{"compound": "Nb3MoCo8", "space_group": "P3m1", "method": "PBEsol", "E_f [eV/atom]": -0.15}
{"compound": "monoclinic O2Zr", "space_group": "C2/m", "lab value": "O2Zr (phase not stated): formation enthalpy = -1100.6 kJ/mol (298 K)", "method": "PBEsol", "E_f [eV/atom]": -3.46}
{"compound": "orthorhombic InMg5", "space_group": "Amm2", "method": "PBEsol", "E_f [eV/atom]": -0.05}
{"compound": "triclinic ordered YAl0.75Ga0.25O3", "space_group": "P-1", "method": "HSE06", "E_f [eV/atom]": -3.37}
{"compound": "orthorhombic Al3Rh12Ti", "space_group": "Fmm2", "method": "PET-MAD-S 1.6 (machine-learned potential)", "E_f [eV/atom]": -0.52}
{"compound": "orthorhombic Au3Sc3Sn2Zn", "space_group": "Amm2", "method": "HSE06", "E_f [eV/atom]": -0.71}
{"compound": "Hf2InB2", "space_group": "Cmmm", "method": "r2SCAN", "E_f [eV/atom]": -0.67}
{"compound": "hexagonal O3W", "space_group": "P6/mmm", "lab value": "O3W (P21/c): formation enthalpy = -842.9 kJ/mol", "method": "LAK", "remark": "doubtful: it includes the strain energy of another functional's geometry", "E_f [eV/atom]": -2.36}